First-principles data

Calculations on In₄AlAs₅ (indium aluminum arsenide) (I-4m2, #119) with the study of doping limits (r2SCAN, against HSE06's band edges) yield a p-type doping limit above the VBM of -0.47 eV and an n-type doping limit (E_CBM − E_F) of -1.01 eV.
Calculations on OsIrSbTeSeS (Pc, #7) with r2SCAN+rVV10 yield an E_f of -0.36 eV per atom.
With r2SCAN+U, we obtain for the (10-10) surface of Mg₂Ni₂Ta₂O₉ (magnesium nickel tantalum oxide) (P-3c1, #165) a surface formation energy of 1.27 J m⁻².
Calculations on Hf2ZrGe3Sb2Te (P4/nmm) with r2SCAN+rVV10 yield a volumetric mass density of 9.02 g/cc, a formation energy ΔE_cp relative to the most competing phases of 1 meV per atom, an E_coh of 5.08 eV per atom and a density of states at the Fermi energy of 0.25 per eV per atom.
With r2SCAN+rVV10, we obtain for Mg₂TcB₆F₂₄ (R-3, #148) a volumetric mass density of 2.89 g/cc, a formation energy ΔE_cp relative to the most competing phases of 32 meV per atom and an E_coh of 5.19 eV per atom.
With an optimally tuned hybrid with spin-orbit coupling, we obtain for tetragonal GeO₂ a computed band gap of 4.66 eV. When it is measured, the band gap is 4.68 eV (rutile, 10 K, optical absorption).
Calculations on Bi₇La₈IO₃₂ (P1, #1) (ISPIN = 1) with DFT-r2SCAN yield a volumetric mass density of 7.47 g/cc and an E_coh of 5.02 eV per atom.
With r2SCANh, we obtain for Ta3Ir2PtAl2Sb (I-4m2) an E_f of -0.81 eV per atom.
Calculations on Hg₂Ti₃Ta₂O₁₃ (mercury titanium tantalum oxide) (C2/c, #15) with r2SCAN+U yield a weight fraction released as O₂ in the first step of 2.9 %.
With r2SCAN+rVV10, we obtain for InSmSrSeS₃ (Pnma, #62) (remark: 4f levels left out) a computed band gap of 1.89 eV.
With DFT-r2SCAN, we obtain for the (10-14) surface of Ba3Sr9Bi4Br12 (R-3m) a surface formation energy of 0.26 J m⁻².
Calculations on SiTeS (I2₁2₁2₁, #24) with DFT-HSE06 yield a computed band gap of 1.82 eV.
With DFT-r2SCAN, we obtain for Ta₂TiHf₄C₆O₂ (P-3m1, #164) a net spin moment of 0.00 μB/atom.
With r2SCAN+rVV10, we obtain for PbO (Aem2) a computed minimum direct band gap of 2.30 eV. In the lab, PbO (P4/nmm) shows a smallest direct gap of 2.84 eV (300 K, optical absorption).
Calculations on HgAl4 (Cmcm) with DFT-r2SCAN yield a net spin moment of 0.00 μB/atom.
Calculations on BaIrSi (barium iridium silicide) (Cmce, #64) with DFT-r2SCAN yield a net spin moment of 0.00 μB/atom.
Calculations on CdCN₂ (I-42d, #122) with DFT-r2SCAN yield a volumetric mass density of 3.79 g/cc, a formation energy ΔE_cp relative to the most competing phases of 59 meV per atom and an E_coh of 4.53 eV per atom.
With DFT-r2SCAN, we obtain for KZr2O2N (P63/mmc) (no spin) an elastic shear modulus of 81.2 GPa and an elastic modulus (E) of 202 GPa.
With DFT-r2SCAN, we obtain for the Hf-Pt-Sn compound HfPt₅Sn (P4/mmm, #123) a computed band gap of 0.00 eV.
With DFT-r2SCAN, we obtain for LiBa2GaO4 (P3221) a volume of 16.4 Å^3/atom.
Calculations on Sr2Sc2O5 (C2/m) with DFT-HSE06 yield a computed minimum direct band gap of 5.29 eV and a computed E_g (with SOC) of 5.26 eV.
Calculations on In₃Zr₉N₁₀ (indium zirconium nitride) (P-3m1, #164) with DFT-r2SCAN yield an elongation of the Wulff shape of 1, a flatness of the minimum-surface-energy crystal shape of 6.19, a percentage area of the main crystallographic form in the equilibrium habit of 77 %, a mean specific surface energy of the Wulff polyhedron of 0.55 J m⁻², an E_f of a 5 nm nanoparticle of -1.500 eV per atom and a particle sphericity from the Wulff construction of 0.55.
Calculations on H₉O₁₇N₅ (P6₃, #173) with r2SCAN+rVV10 yield an elastic shear modulus of 6 GPa and an elastic modulus (E) of 17 GPa.
Calculations on Dy₁₀GeSi₉O₃₄ (Cm, #8) with DFT-r2SCAN (remark: 4f moments left out) yield a net spin moment of 0.00 μB/atom.